C4H11NBr2 (Pnma): theory against experiment

Volume. Calculations give 10.48 Å³/atom with r2SCAN+rVV10. Measurements give 10.80 Å³/atom (115 K, diffraction).